Calculated properties

r²SCAN gives polar orthorhombic zirconia (+2.4% uniaxial strain along [100]) a unit-cell edge length a of 5.415 Å, a b of 5.043 Å, a lattice parameter c of 5.082 Å, a mass density of 5.898 g/cc, an average nearest-neighbor distance ⟨dNN⟩ of 2.066 Å and a minimum first-shell distance around Zr of 2.036 Å. Experimentally, ZrO2 (Pca21) has a = 5.26, b = 5.068, c = 5.077 Å (diffraction, on the paper's own axes). Experimentally, unstrained ZrO2 (phase not stated) has a density of 5.8 g/cm³ (fused material). r²SCAN+SOC predicts that zinc-blende mercury selenide (+1.5% biaxial strain in the (001) plane, other dimensions held) has a calculated Eg of 0.00 eV. Experimentally, unstrained HgSe (F-43m) has a band gap of 0.0 eV (zero-gap material). PBE gives B4 magnesium oxide a G_Hill of 46.88 GPa, a Young's modulus E in the Hill approximation of 123.4 GPa, an elastic modulus C11 of 187.1 GPa, an elastic modulus C12 of 92.71 GPa and an elastic modulus C13 of 86.39 GPa. Experimentally, MgO (cubic, Fm-3m) has a shear modulus of 128 GPa (polycrystal, 293 K). Experimentally, MgO (rock-salt, Fm-3m) has a Young's modulus of 300 GPa. HSE06 predicts that a two-dimensional (2D) nanosheet of Mg₂SiSe₆S has a calculated minimum vertical band gap of 2.048 eV. PBEsol predicts that InGa₃P₂Sb₂ (space group No. 160) (remark: doubtful: it includes the strain energy of another functional's geometry) has a formation energy per atom of -0.17 eV atom⁻¹. PBEsol predicts that InGaAl₄P₆ (space group No. 21) (+1.5% uniaxial strain along [010], other dimensions held) has a hole effective mass (harmonic mean over directions) of 0.287 m0, a strain-induced change in total energy of 1.698 meV/atom and a tension-positive uniaxial stress of 1.775 GPa. AM05 predicts that Lu₂CoRu₅B₄ (space group No. 65) (-1% biaxial strain in the (010) plane) has a calculated Eg of 0.00 eV. PET-OMat-S (machine-learned potential) predicts that Hf₂MoN₃ (space group No. 71) has an average volume per atom of 11.2 Å³ per atom.